First-principles data

At the DFT (LDA) level, Mg6S5Te in C2 (remark: doubtful) shows a hole effective mass (harmonic mean over directions) of 0.957 mₑ.

According to DFT-HSE06, monoclinic CuNiCo$_2$ in P2$_1$/m has a calculated bandgap of 0.0 eV.

At the PET-OMat-S (machine-learned potential) level, tetragonal MoCr$_4$Ta$_5$ in P4/mmm (with the lattice vectors of Ta$_5$W$_4$Mo) shows an isotropic shear modulus μ (Hill approximation) of 39.87 GPa, a Hill-averaged Young's modulus of 109.6 GPa, a C$_{11}$ of 234.7 GPa, a C$_{12}$ of 97.88 GPa, a C$_{13}$ of 101.4 GPa and a C$_{33}$ of 243.5 GPa.

According to DFT-HSE06, rutile tin dioxide in P4$_2$/mnm ((100) in-plane biaxial strain of -1.5%) has a mean atomic volume of 12 A^3/atom. Experimentally, unstrained SnO2 (P42/mnm) has a volume of 11.91 Å³/atom (diffraction).